Simulation summary

crystal, space group, case, method, result, observed
AlB2N3, Cm, -, GGA-PBE, lattice parameter a 5.832 Å; b lattice parameter 2.640 Å; lattice parameter c 7.060 Å; mass density 2.840 g cm⁻³; nearest-neighbor distance averaged over all atoms 1.543 Å; β (conventional cell) 102.8 deg, -
tetragonal potassium metaniobate, -, "Ba_K, on 1 of 8 sublattice sites", r²SCAN, lattice parameter a 4.010 Å; lattice parameter c 4.010 Å; average nearest-neighbor distance at the 12-coordinate dopant site 2.818 Å; relative change in mean atomic volume -0.651 %, -
CeMg2Si2-type BaPd2As2, -, -, r²SCAN, lattice parameter a 4.375 Å; lattice parameter c 5.814 Å, "a = 4.346, c = 5.758 Å (CeMg2Si2 type)"
PbCdSSe, R3m, -, GGA-PBEsol, lattice parameter a 4.074 Å; lattice parameter c 19.91 Å; mass density 7.496 g cm⁻³; nearest-neighbor distance averaged over all atoms 2.814 Å; minimum distance between any two atoms 2.732 Å, -
WC-type niobium(III) nitride, -, -, GGA-PBEsol, lattice parameter a 2.934 Å; lattice parameter c 2.855 Å; mass density 8.341 g cm⁻³; nearest-neighbor distance averaged over all atoms 2.215 Å; minimum distance between any two atoms 2.215 Å, "a = 2.95 Å (WC type, Nb-rich limit of homogeneity range); NbN (δ, cubic, B1 (rock-salt), Fm-3m): density = 8.47 g/cm³ (calculated from X-ray lattice constants)"
ZrCuSi2, P4/nmm, "at a (001) biaxial strain of -1%, indices referred to the ordered structure's axes", GGA-PBE, lattice parameter a 3.673 Å; lattice parameter c 9.180 Å, -
InGeSbTe4, R3m, -, rev-vdW-DF2, lattice parameter a 4.290 Å; lattice parameter c 39.53 Å; mass density 6.481 g cm⁻³; nearest-neighbor distance averaged over all atoms 2.976 Å; average distance from In to its 6 nearest neighbors 3.036 Å, InGeSbTe4 (trigonal): density = 6.4722 g/cm³ (X-ray density from lattice parameters)
ordered Zr0.75Ti0.25C, Pm-3m, "Cl_C (next to 6 Zr), on 1 of 16 sublattice sites", r²SCAN, lattice parameter a 4.673 Å; average nearest-neighbor distance at the 6-coordinate dopant site 2.486 Å; relative change in mean atomic volume 2.476 %, -
WTiS2Se2, Cm, -, PBE+D3(BJ), lattice parameter a 12.21 Å; b lattice parameter 3.274 Å; lattice parameter c 5.762 Å; mass density 6.646 g cm⁻³; nearest-neighbor distance averaged over all atoms 2.443 Å; β (conventional cell) 100.1 deg, -
zinc-blende AlAs, F-43m, "Zn substituting for Al, 1 in 16", r²SCAN, lattice parameter a 5.674 Å; average nearest-neighbor distance at the 4-coordinate dopant site 2.453 Å; relative change in mean atomic volume -0.124 %, -
ordered Si0.5Ge0.25Sn0.25, P-4m2, "Pb_Sn, 12.5% Pb-doped, under +2.4% (001) epitaxial strain", DFT-LDA, lattice parameter a 4.144 Å; lattice parameter c 5.648 Å; average nearest-neighbor distance at the 4-coordinate dopant site 2.615 Å; relative change in mean atomic volume 0.398 %, -
GaAl5P3Sb3, P1, -, DFT-LDA, lattice parameter a 4.085 Å; b lattice parameter 7.102 Å; lattice parameter c 10.78 Å, -
ordered Ta0.5Nb0.5C, P-6m2, "Mo_Nb, on 1 of 8 sublattice sites", GGA-PBEsol, lattice parameter a 3.675 Å; lattice parameter c 4.386 Å; average nearest-neighbor distance at the 5-coordinate dopant site 2.128 Å; relative change in mean atomic volume -0.523 %, -
Nb2CN, Pm, "P substituting for C (site 1 of 3), 1 in 6", GGA-PBEsol, lattice parameter a 4.459 Å; b lattice parameter 4.495 Å; lattice parameter c 7.072 Å; average nearest-neighbor distance at the 6-coordinate dopant site 2.413 Å; relative change in mean atomic volume 4.241 %, -
LiBeP, P4/nmm, -, GGA-PBE, lattice parameter a 3.615 Å; lattice parameter c 6.018 Å; mass density 1.982 g cm⁻³; nearest-neighbor distance averaged over all atoms 2.351 Å; average distance from Li to its 9 nearest neighbors 2.717 Å, "a = 3.617, c = 6.032 Å, density = 1.98 g/cm³ (anti-PbFCl type)"
WCu, P4/mmm, "ε_biaxial = -3%, strain plane (001)", GGA-PBEsol, lattice parameter a 2.540 Å; lattice parameter c 4.103 Å, -